{"compound": "MgZnSe2", "space_group": "R3m", "system": "(11-20) surface, 4.1 Å film", "method": "PBE+D3", "γ_surf [J/m²]": 0.56}
{"compound": "α-gallium oxide", "system": "(0001)-oriented surface, d_slab = 6.7 Å", "method": "PBEsol", "ionisation energy [eV]": 7.21}
{"compound": "Ti2AlN (titanium aluminum nitride)", "space_group": "P63/mmc", "system": "neutral vacancy on the titanium sublattice, 32-atom supercell, referenced to the pure elements", "method": "LDA", "remark": "doubtful: it includes the strain energy of another functional's geometry", "formation energy E_f [eV]": 4.08}
{"compound": "PdNiGaAs", "space_group": "Pmn21", "system": "(100) surface, 5.2 Å film", "method": "r2SCAN+rVV10", "density of electronic states g(E) within roughly 0.2 eV on either side of the Fermi level [states/eV per atom]": 0.574}
{"compound": "TaNb2N3 (tantalum niobium nitride)", "space_group": "P-6m2", "system": "substitutional selenium on the nitrogen site (next to 6 Nb), substitution level 1/12", "method": "SevenNet-0 (machine-learned potential)", "ΔE_sub [eV]": 3.83}
{"compound": "SnO2", "space_group": "P3221", "system": "(0001) surface, 8.3 Å film", "measured": "bulk SnO2 (rutile, P42/mnm): band gap = 3.6 eV (single crystal)", "method": "SCAN", "calculated energy band gap [eV]": 2.17}
{"compound": "Mn-Fe-Ni compound MnFeNi2", "space_group": "I-4m2", "method": "PET-OMat-S (machine-learned potential)", "remark": "without LO-TO splitting", "ω_max(Γ) [cm⁻¹]": 264}
{"compound": "CrB-type scandium monosilicide", "system": "(001)-oriented surface, d_slab = 7.3 Å", "method": "PBEsol", "work function Φ [eV]": 3.69}
{"compound": "titanium disulfide", "system": "substitutional antimony on the titanium site in a sheet, substitution level 1/12", "method": "MACE-MPA-0 (machine-learned potential)", "ΔE_sub [eV]": 3.75}
{"compound": "AlIn3P2O10", "space_group": "P1", "method": "r2SCAN+rVV10", "remark": "doubtful: it includes the strain energy of another functional's geometry", "formation energy referenced to the P-1 phases of In2PO5 and Al2PO5 [meV per atom]": 30.76}
{"compound": "TiMoN2 (titanium molybdenum nitride)", "space_group": "C2/m", "system": "substitutional tungsten on the molybdenum site (site 3 of 3), substitution level 1/8", "method": "r2SCAN", "ΔE_sub [eV]": 0.36}
{"compound": "HfSSe", "system": "freestanding sheet", "method": "PBEsol", "calculated widest gap in the density of states around EF [eV]": 0.551, "calculated gap between the highest occupied and lowest unoccupied levels [eV]": 0.551}
{"compound": "Mn-Au-Zn compound MnAuZn2", "space_group": "P4/mmm", "method": "PET-OMat-S (machine-learned potential)", "average volume per atom [Å³ per atom]": 14.9}
{"compound": "spinel cadmium chromite", "system": "substitutional gallium on the cadmium site, substitution level 1/4", "method": "vdW-DF", "remark": "doubtful: it includes the strain energy of another functional's geometry", "ΔE_sub [eV]": 0.38}
{"compound": "perovskite barium stannate", "system": "substitutional potassium on the barium site, substitution level 1/8", "method": "AM05", "remark": "doubtful: it includes the strain energy of another functional's geometry", "ΔE_sub [eV]": 4.51}
{"compound": "β-indium monoselenide", "system": "substitutional arsenic on the selenium site, substitution level 1/16", "method": "PBE+D3(BJ)", "remark": "doubtful: the moment doesn't fit the electron count, so bands are partly filled on this k-mesh", "net spin magnetization integrated over the cell [μ_B]": 0.555, "largest local magnetic moment (spin contribution) [μ_B]": 0.060}
{"compound": "AlPS4", "space_group": "I-4", "system": "neutral S vacancy, 30-atom cell, from the pure elements", "method": "LDA", "remark": "doubtful: it includes the strain energy of another functional's geometry", "formation energy E_f [eV]": 1.94}
{"compound": "ordered In0.5GaAl0.5O3", "space_group": "P1", "method": "MACE-MPA-0 (machine-learned potential)", "average volume per atom [Å³ per atom]": 11.4}
{"compound": "ordered Ge0.25Si0.75", "space_group": "R-3m", "system": "neutral vacancy on the silicon sublattice (next to 3 Ge and 1 Si), germanium-rich, 32 atoms/cell", "method": "MS2", "remark": "doubtful: it includes the strain energy of another functional's geometry", "formation energy E_f [eV]": 3.09}
{"compound": "Fe2SnGe", "space_group": "P-6m2", "method": "PBEsol", "density of electronic states g(E) within roughly 0.4 eV on either side of the Fermi level [states/eV per atom]": 0.889, "spin polarization near the Fermi level [%]": -46.04, "largest local magnetic moment (spin contribution) [μ_B]": 1.517}
{"compound": "yttrium niobate", "space_group": "P2/c", "system": "(001)-oriented surface, d_slab = 5.3 Å", "method": "PBE", "CBM depth below vacuum [eV]": 3.23}
{"compound": "CaCd2As2", "space_group": "P-3m1", "system": "(11-20) surface, 4.5 Å film", "method": "BLYP", "ionisation energy [eV]": 4.47}
{"compound": "KCrS2", "space_group": "R-3m", "system": "(11-20) surface, 7.2 Å film", "method": "LDA", "largest local magnetic moment (spin contribution) [μ_B]": 3.381}
{"compound": "alpha-Ti", "space_group": "P63/mmc", "measured": "volume = 17.66 Å³/atom (diffraction)", "method": "PET-MAD-S 1.6 (machine-learned potential)", "average volume per atom [Å³ per atom]": 17.4}